First-principles data

- Ca2RuZn6(0001) surface (P-3m1, No. 164), 17.4 Å thick film: PBEsol calculated energy gap 0.00 eV
- Bi2SnO5 (Cmc21): evGW@r2SCAN calculated energy gap 3.27 eV
- La4Ag3Cu (P4/mmm), (110) surface, 7.8 Å film: r2SCAN calculated energy gap 0.00 eV
- Nb3WC4(11-20) surface (R-3m, No. 166), 6.3 Å thick film: HSE12 calculated energy gap 0.00 eV
- Hg2ZnSTe2 (P3m1, No. 156): HSE06 calculated energy gap 0.00 eV
- CuBiS2(11-20) surface (R-3m, No. 166), 6.3 Å thick film: HSE06 calculated energy gap 1.12 eV; vs observed: bulk CuBiS2 (Pnma): band gap 1.65 eV (approximate value)
- Sc2Pt4AlGe (Amm2, No. 38): HSE06 calculated energy gap 0.00 eV
- CaSc2Pd2(100) surface (P4/mbm, No. 127), 7.8 Å thick film: PBEsol calculated energy gap 0.00 eV
- GaTaO4 (Pnc2), (110) surface, 8.5 Å film: HSE06 calculated energy gap 5.06 eV; vs observed: bulk GaTaO4 (P2/c): band gap 4.61 eV (powder, diffuse reflectance)
- Lu2SiGeO7 (Cm, No. 8): LDA calculated energy gap 4.13 eV
- S (P3_221, No. 154): rVV10 (remark: doubtful: it relaxed to a cell whose proportions differ from the given one's by over 8%) calculated energy gap 1.69 eV; vs observed: S (Fddd): band gap 2.6 eV (300 K)
- Pd2NiAu(10-10) surface (R-3m, No. 166), 5.6 Å thick film: HISS calculated energy gap 0.00 eV
- Mo2SeTe3 (Cm, No. 8), nanosheet, 1-layer-thick film: HSE06 calculated energy gap 1.58 eV
- ZnWS4 (C2/c, No. 15): HSE06 calculated energy gap 0.47 eV
- HfRuSi(100) surface (Pnma, No. 62), 6.4 Å thick film: PBEsol+DMFT calculated energy gap 0.00 eV
- TiFeAs (P-62m, No. 189): BLYP calculated energy gap 0.00 eV
- HfTiAuCu (P4mm), (110) surface, 9.3 Å film: HSE06 calculated energy gap 0.00 eV
- HgMgTe2 (R3m), (11-20) surface, 4.6 Å film: PBEsol calculated energy gap 1.94 eV
- Fr2AsOF5(100) surface (I4mm, No. 107), 6.4 Å thick film: HISS calculated energy gap 6.09 eV
- LaTiGe(100) surface (P4/nmm, No. 129), 6.2 Å thick film: PBEsol+DMFT calculated energy gap 0.00 eV
- V4AuAlC2 (P-6m2), (11-20) surface, 5.8 Å film: HSE06 calculated energy gap 0.00 eV
- Ba2Sr2Zn3F14 (P3): B3PW91 calculated energy gap 7.52 eV
- CaAgGe2, (010) film, about 8 Å thick (on the ordered crystal's own axes), with Au for the outermost Ag: LDA calculated energy gap 0.00 eV
- Cr (Im-3m), (311) surface, 5.5 Å film: HSE12s calculated energy gap 0.00 eV; vs observed: bulk Cr (bcc, Im-3m): band gap 0 eV (a metal, no gap)
- Sc2InN3 (Cmcm): HSEsol calculated energy gap 1.67 eV
- La2Pd6Al, (10-10) film, about 10 Å thick (on the ordered crystal's own axes), with Y for the outermost La: HSE06 calculated energy gap 0.00 eV
- Mo3PdSe8 (R-3): HSE06 calculated energy gap 0.00 eV
- Pd2AgCu3(101) surface (P4/mmm, No. 123), 11.4 Å thick film: PBEsol calculated energy gap 0.00 eV
- ferberite (FeWO4) (P2/c), (001) surface, 9.8 Å film: PBEsol (remark: doubtful: this method may have relaxed the cell to another structure than the given one) calculated energy gap 0.30 eV
- FeIr4Zn, slab model of the (110) surface, ca. 8 Å thick, outermost iron exchanged for manganese: BEEF-vdW calculated energy gap 0.00 eV
- Ti3TaN (Pm-3m, No. 221): HSEsol calculated energy gap 0.00 eV
- La4CuZn(110) surface (P4/mmm, No. 123), 5.2 Å thick film: r2SCAN calculated energy gap 0.00 eV